{"formula": "KAgBr2", "sg": "P-3m1", "case": "(10-10)-oriented surface, 11.0-Å-thick slab", "xc": "HSE06@PBE", "theoretical smallest direct gap [eV]": 3.507}
{"formula": "SnSi3", "sg": "Fmm2", "case": "(010)-oriented surface, H-terminated 4.8 Å slab", "xc": "GGA-PBE", "theoretical smallest direct gap [eV]": 1.928}
{"formula": "α-cristobalite SiO2", "sg": "P41212", "case": "(001)-oriented surface, 10.6-Å-thick slab", "xc": "HSE06@PBE", "theoretical smallest direct gap [eV]": 5.629, "observed": "bulk SiO2 (P42/mnm): optical gap 8.75 eV (single crystal, 290 K, optical absorption threshold)"}
{"formula": "Li2Zn2PAs", "sg": "R3m", "xc": "PBE+U", "theoretical smallest direct gap [eV]": 1.223}
{"formula": "rutile TiO2", "case": "(110)-oriented surface, 9.6-Å-thick slab", "xc": "HSE06", "theoretical smallest direct gap [eV]": 2.977, "observed": "bulk TiO2 (rutile, P42/mnm): smallest direct gap 3.2 eV"}
{"formula": "Ge4H", "case": "two-dimensional structure, F-terminated in place of the outermost H", "xc": "GGA-PBE", "remark": "doubtful: the gap is so narrow that the bands may be crossed or inverted", "theoretical smallest direct gap [eV]": 0.025}
{"formula": "GaAlNP", "sg": "P3m1", "case": "(11-20)-oriented surface, 7.0-Å-thick slab", "xc": "SCAN", "theoretical smallest direct gap [eV]": 1.810}
{"formula": "B4N3P", "sg": "P3m1", "case": "(11-20)-oriented surface, 5.4-Å-thick slab", "xc": "GGA-PBEsol", "theoretical smallest direct gap [eV]": 1.033}
{"formula": "3C-SiC", "sg": "F-43m", "case": "(110)-oriented surface, H-terminated 4.6 Å slab", "xc": "rSCAN", "theoretical smallest direct gap [eV]": 3.280, "observed": "bulk SiC (3C, F-43m): smallest direct gap 6.0 eV (298 K)"}
{"formula": "BAs", "sg": "P63/mmc", "case": "sheet, 3 layers", "xc": "rev-vdW-DF2", "remark": "doubtful: the gap is so narrow that the bands may be crossed or inverted", "theoretical smallest direct gap [eV]": 0.117, "observed": "bulk BAs (zinc blende, F-43m): smallest direct gap 4.12 eV (300 K, spectroscopic ellipsometry)"}
{"formula": "layered hexagonal AlN", "sg": "P63/mmc", "case": "(10-10)-oriented surface, 11.4-Å-thick slab", "xc": "GGA-PBEsol", "theoretical smallest direct gap [eV]": 1.888, "observed": "AlN (F-43m): smallest direct gap 5.93 eV (film, spectroscopic ellipsometry)"}
{"formula": "CdHgSTe", "sg": "P3m1", "xc": "HSE06", "theoretical smallest direct gap [eV]": 0.394}
{"formula": "2H-AlP", "case": "(10-10)-oriented surface, 16.6-Å-thick slab", "xc": "HSE06@PBE", "theoretical smallest direct gap [eV]": 2.697, "observed": "bulk AlP (zincblende, F-43m): smallest direct gap 3.62 eV (300 K, excitonic gap, photoluminescence)"}
{"formula": "karrooite (MgTi2O5)", "case": "(001)-oriented surface, 15.2-Å-thick slab", "xc": "LDA", "theoretical smallest direct gap [eV]": 2.406, "observed": "bulk MgTi2O5 (pseudobrookite, Cmcm): band gap 3.4 eV"}
{"formula": "NaCl-type BaO", "case": "(001)-oriented surface, 8.4-Å-thick slab", "xc": "HSE06", "theoretical smallest direct gap [eV]": 3.039, "observed": "bulk BaO (NaCl type, Fm-3m): smallest direct gap 3.98 eV (single crystal, 2 K, direct gap at X point)"}
{"formula": "InSb", "case": "(110)-oriented surface, 9.2-Å-thick slab", "xc": "GGA-PBEsol", "theoretical smallest direct gap [eV]": 0.800, "observed": "bulk InSb (sphalerite, F-43m): band gap 0.17 eV (300 K, direct)"}
{"formula": "GaAl4AsSb4", "sg": "P1", "case": "(010) surface, 4.3 Å film", "xc": "HSE06@PBE", "theoretical smallest direct gap [eV]": 2.084}
{"formula": "lonsdaleite (C)", "case": "(10-10)-oriented surface, H-terminated 13.1 Å slab", "xc": "vdW-DF", "theoretical smallest direct gap [eV]": 2.925, "observed": "bulk C (Fd-3m): smallest direct gap 7.3 eV (ultraviolet reflectance with Kramers-Kronig analysis)"}
{"formula": "SnO2", "case": "(001)-oriented film, ~8 Å thick", "xc": "GGA-PBE", "theoretical smallest direct gap [eV]": 0.762}
{"formula": "TiSSe", "sg": "P-3m1", "case": "two-dimensional structure, 2 layers thick", "xc": "LDA", "theoretical smallest direct gap [eV]": 0.598}
{"formula": "MgGeN2", "sg": "P3m1", "case": "(11-20)-oriented surface, 6.4-Å-thick slab", "xc": "r²SCAN", "theoretical smallest direct gap [eV]": 1.460, "observed": "MgGeN2 (Pna21): band gap 4.28 eV (film, optical transmittance)"}
{"formula": "w-BN", "case": "(11-20)-oriented surface, 12.8-Å-thick slab", "xc": "non-SCC DFTB+LJ (tight binding)", "theoretical smallest direct gap [eV]": 4.580, "observed": "BN (hexagonal (layered), P63/mmc): smallest direct gap 6.42 eV (film, 300 K, photocurrent excitation spectroscopy)"}
{"formula": "rutile GeO2", "sg": "P42/mnm", "xc": "LDA", "theoretical smallest direct gap [eV]": 1.457, "observed": "band gap 4.68 eV (rutile, 10 K, optical absorption)"}
{"formula": "InGaAlAs3", "sg": "Imm2", "xc": "HSE06@PBE", "theoretical smallest direct gap [eV]": 0.956}